formula & space group & system & experiment & functional & remark & result \\
\hline
MgMnC$_{2}$O$_{6}$ & R$\bar{3}$, No. 148 & - & - & r²SCAN+U & without LO-TO splitting & ω$_{max}$(Γ) 1443 cm-1 \\
Au$_{2}$BaF$_{12}$ & P$\bar{4}$3m, No. 215 & - & - & DFT-r2SCAN & has imaginary modes & most imaginary phonon frequency -55 cm-1; maximum phonon wavenumber 681 cm-1 \\
Ga$_{2}$BaSb$_{2}$O$_{7}$ & R32, No. 155 & - & - & DFT-HSE06 & - & high-frequency dielectric constant 3.23; optical refractive index 1.80; linear birefringence 0.119; below-bandgap Fresnel reflectance 0.081; electronic polarizability 22.1 Å³ per formula unit \\
half-Heusler FeTaSb & F$\bar{4}$3m, No. 216 & temperature: 300 K & thermal conductivity = 8.8 W/(m K) (polycrystal, 295 K, laser flash) & DFT-r2SCAN & - & phonon thermal conductivity 31 W/m·K; lattice thermal conductivity κ$_{pure}$ of isotopically pure material 31 W/m·K; κ$_{ph}$ with boundary scattering for 100 nm grains 17 W/m·K; lattice thermal diffusivity (D$_{lat}$) 14 mm²/s; isochoric heat capacity per unit volume 2.22 MJ/(m³ K); heat-capacity-weighted anharmonic phonon linewidth as a percentage of frequency 0.40 \\
AlGaMgO$_{4}$ & P4$_{1}$22, No. 91 & - & - & DFT-r2SCAN & - & rms vibrational amplitude of magnesium in the c direction at 298 K 0.064 Å; root mean square atomic displacement (Mg, ⊥ c, 298 K) 0.063 Å; rms vibrational amplitude of gallium in the c direction at 298 K 0.056 Å; root mean square atomic displacement (Ga, ⊥ c, 298 K) 0.055 Å; rms vibrational amplitude of aluminum in the c direction at 298 K 0.056 Å; root mean square atomic displacement (Al, ⊥ c, 298 K) 0.057 Å \\
Ca$_{4}$P$_{2}$O & I4/mmm, No. 139 & hole transport & - & HSE06+SOC & - & max. power factor/τ (T = 300 K) 10 ×10¹⁰ W/(m K² s); max. power factor/τ (T = 600 K) 30 ×10¹⁰ W/(m K² s); max. power factor/τ (T = 900 K) 50 ×10¹⁰ W/(m K² s) \\
LaSr$_{2}$SbO$_{6}$ & R$\bar{3}$, No. 148 & temperature: 300 K & - & DFT-r2SCAN & - & frequency ω at which the normalized cumulative κ$_{L}$ reaches 50% 80 cm-1; frequency ω at which the normalized cumulative κ$_{L}$ reaches 90% 361 cm-1 \\
B19 PtMo & - & Pt 4f core electrons, reference: platinum, in space group 225 & - & DFT-r2SCAN & - & binding energy with respect to E$_{F}$ 72.35 eV; core-level binding energy shift 1.28 eV; core-level shift excluding final-state screening 0.91 eV; final-state contribution to the core-level shift 0.37 eV \\